First-principles data

CaYRh4 (space group F-43m)
functional: DFT (r2SCAN)
mass density: 8.52 g/cc
energy relative to competing phases: -6 meV atom⁻¹
cohesive energy: 5.29 eV/atom
density of states at the Fermi energy: 0.66 per eV per atom

Chevrel-phase Mo6AgS8, (11-20) face
functional: DFT (r2SCAN)
remark: on (11−20), C next to Mo, H to S
r2SCAN final-state (FS) energy of CH4 split into neighbouring adsorbates: 1.18 eV

Co2Sr3O7 (space group #68)
functional: DFT (r2SCAN)
enthalpy of formation: -2.15 eV/atom

nickel ultraphosphate (space group #2)
functional: r²SCAN+U
average volume per atom: 12.2 Å3/atom
expt.: volume = 12.17 Å³/atom (diffraction)

wurtzite-stannite HgCu2SiS4, palladium atom occupying a copper lattice site
functional: r²SCAN, against HSE06's band edges
defect acceptor level above the valence band edge: 1.06 eV
deepest defect energy level (above the VBM or below the CBM, whichever is closer): 0.57 eV
defect-related photoluminescence (PL) peak energy: 0.90 eV
classical capture barrier height in the configuration coordinate diagram: 1.21 eV

Pd3Te2 (space group #63)
functional: rev-vdW-DF2
enthalpy of formation: -0.31 eV/atom

HgAc2S4 (space group #122), germanium atom occupying an actinium lattice site
functional: the study of a defect in HSE06 (with r²SCAN's lattice and size correction)
HSE06 depth of the Ge donor level below the CBM: 1.90 eV
acceptor transition level of the defect above the valence band maximum (HSE06): 0.90 eV
depth of the deepest CTL from the closest band edge (HSE06 hybrid functional): 0.90 eV

Ni2MgY2 (space group #65)
functional: DFT (r2SCAN)
bulk modulus: 66 GPa

CuCaGe2O6 (space group #15), (010) face
functional: DFT (r2SCAN)
ionisation energy: 6.29 eV

CuYBaSe3 (space group #63), (130) face
functional: RPBE
RPBE-calculated oxygen adsorption energy ΔE_O*: 1.59 eV
energy of adsorption of CO (GGA-RPBE): -0.44 eV
DFT-RPBE adsorption energy of atomic oxygen minus that of CO: 2.03 eV

Tm2Pt (space group Pnma), (001) surface
functional: DFT (r2SCAN)
hydrogen adsorption energy calculated with the r²SCAN functional: -0.83 eV
adsorption energy of CO calculated with the r²SCAN functional: -2.684 eV
difference in adsorption energy (H minus CO) at the r2SCAN level: 1.86 eV

Zr2LuN3 (space group #164)
functional: DFT (r2SCAN)
bulk modulus: 237 GPa